{"formula": "PtSiV₆", "sg": "Pm-3", "xc": "DFT-r2SCAN", "enthalpy of formation [eV atom⁻¹]": -0.48}
{"formula": "CdSe₂Te₂Zn₃", "sg": "Pm", "case": "biaxially strained by -2.4% in the (010) plane", "xc": "PET-MAD-S 1.6 (machine-learned potential)", "E_strain [meV per atom]": 9.657, "average in-plane stress (tensile positive) [GPa]": -2.378}
{"formula": "Ir₇Nb", "sg": "Fm-3m", "xc": "MACE-MPA-0 (machine-learned potential)", "lowest optical-branch frequency at the BZ center (negative for an imaginary mode) [cm^-1]": 85.65}
{"formula": "Au5GeSb", "sg": "P4/mmm", "xc": "DFT-PBEsol", "elastic stiffness c33 [GPa]": 163.8, "elastic stiffness c44 [GPa]": 30.03, "νH": 0.425, "longitudinal sound speed in the polycrystalline material [km/s]": 3.175, "transverse sound velocity vt of the polycrystalline aggregate [km/s]": 1.148, "θD from elastic constants [K]": 145.6}
{"formula": "wurtzite BP", "sg": "P63mc", "case": "+0.5% biaxial strain in the (10-10) plane", "expt.": "unstrained BP (F-43m): volume 11.68 Å³/atom (diffraction)", "xc": "r²SCAN+D3(BJ)", "V/N [Å³ per atom]": 11.6}
{"formula": "HfCuIn", "sg": "Immm", "xc": "DFT-PBEsol", "density of states within about 0.2 eV of the Fermi energy [states/eV per atom]": 0.698, "intraband plasma frequency ωp (isotropic average) [eV]": 4.582, "(ρλ)_avg over directions [10⁻¹⁶ Ω m²]": 10.82}
{"formula": "Ag₂CaSSe₃Si", "sg": "P1", "xc": "DFT-HSE06", "computed band gap Eg [eV]": 1.52}
{"formula": "rock-salt cesium iodide", "expt.": "a = 7.66 Å (β, rock-salt); CsI (CsCl type, Pm-3m): density 4.51 g/cm³", "xc": "DFT-r2SCAN", "ρ_calc [g/cm3]": 3.649, "mean nearest-neighbour distance [angstrom]": 3.895, "lattice parameter a [angstrom]": 7.791, "smallest separation between any cesium atom and another atom [angstrom]": 3.895}
{"formula": "LiTe₂Y", "sg": "R-3m", "xc": "DFT-HSE06", "computed smallest valence-to-conduction band gap at the same k-point [eV]": 2.921, "hole eff. mass (directional harmonic avg.) [m_e]": 0.509}
{"formula": "Pd9AlIn2", "sg": "Immm", "case": "+2.4% biaxial strain in the (001) plane, other dimensions held", "xc": "DFT-PBEsol", "density of states within about 0.4 eV of the Fermi energy [states/eV per atom]": 0.604, "E_strain [meV per atom]": 19.41, "average in-plane stress (tensile positive) [GPa]": 7.915}
{"formula": "AuCMo₂", "sg": "R-3m", "xc": "MACE-MPA-0 (machine-learned potential)", "shear modulus (VRH average) [GPa]": 56.79, "VRH Young's modulus [GPa]": 150.6, "elastic stiffness c11 [GPa]": 210.9, "elastic stiffness c12 [GPa]": 92.87, "elastic stiffness c13 [GPa]": 112.7, "elastic stiffness c33 [GPa]": 246.5}
{"formula": "Al₂BaSe₂Te₂", "sg": "Cccm", "case": "+2% strain along [100], no Poisson relaxation", "xc": "PET-OMAD-S (machine-learned potential)", "E_strain [meV per atom]": 2.537, "uniaxial stress (tension positive) [GPa]": 1.279}
{"formula": "Tl2SnPbS3", "sg": "Cm", "xc": "mBEEF", "hole eff. mass (directional harmonic avg.) [m_e]": 0.242}
{"formula": "ZrMnZn4", "sg": "F-43m", "xc": "PBEsol+DMFT", "largest long-lived d-shell local moment in the paramagnetic state [μB]": 2.036, "largest unscreened (instantaneous) d-shell local moment [μB]": 2.772}
{"formula": "SiO₂ (silicon dioxide)", "sg": "P6₃22", "expt.": "SiO2 (rutile (stishovite), P42/mnm): highest zone-centre phonon 967 cm⁻¹ (Raman scattering)", "xc": "SevenNet-l3i5 (machine-learned potential)", "remark": "without LO-TO splitting", "highest phonon wavenumber at q = 0 (without LO–TO splitting) [cm^-1]": 1219}
{"formula": "AlGaPSb", "sg": "Pmm2", "xc": "DFT-PBEsol", "lowest optical-branch frequency at the BZ center (negative for an imaginary mode) [cm^-1]": 72.25, "directionally averaged lattice thermal conductivity κL at room temperature [W/m-K]": 24.37, "orientation-averaged phonon thermal conductivity at room temperature for isotopically pure material [W/m-K]": 24.98}
{"formula": "ordered In₀.₈Ga₀.₂Sb", "sg": "R3m", "xc": "DFT-r2SCAN", "remark": "without LO-TO splitting", "highest phonon wavenumber at q = 0 (without LO–TO splitting) [cm^-1]": 205}
{"formula": "CoSi₆Sr", "sg": "P4/mmm", "xc": "DFT-HSE06", "density of states within about 0.2 eV of the Fermi energy [states/eV per atom]": 0.204}
{"formula": "Pb2Zn2SeSTe2", "sg": "Pm", "case": "on the lattice of Pb2Sn2SeSTe2", "xc": "DFT-HSE06", "remark": "doubtful: a control may not isolate what it is meant to, or may not be quite as described", "computed smallest valence-to-conduction band gap at the same k-point [eV]": 1.066}
{"formula": "FePd7", "sg": "Fm-3m", "xc": "DFT-r2SCAN", "density of states within about 0.2 eV of the Fermi energy [states/eV per atom]": 1.022, "electron spin polarization in an energy window around EF [%]": -59.25, "largest atomic spin magnetic moment [μB]": 3.635}
{"formula": "Al₂GaInN₄", "sg": "I-4", "case": "biaxially strained by +3% in the (001) plane", "xc": "DFT-r2SCAN", "lowest optical-branch frequency at the BZ center (negative for an imaginary mode) [cm^-1]": 187.0}
{"formula": "BiNi₆V", "sg": "P4/mmm", "case": "biaxially strained by -1% in the (001) plane", "xc": "DFT-r2SCAN", "remark": "doubtful: the average over energy may be far from the value at the Fermi level itself, and can even change the other way", "density of states within about 0.2 eV of the Fermi energy [states/eV per atom]": 0.738}
{"formula": "AlInMg₅", "sg": "P4/mmm", "xc": "DFT-r2SCAN", "remark": "doubtful: the k-mesh, or the interpolation on it, may be too coarse", "density of states within about 0.2 eV of the Fermi energy [states/eV per atom]": 0.311}
{"formula": "Lu2Sn2O7", "sg": "Fd-3m", "xc": "DFT-r2SCAN", "total (electronic + ionic) dielectric constant": 20.9}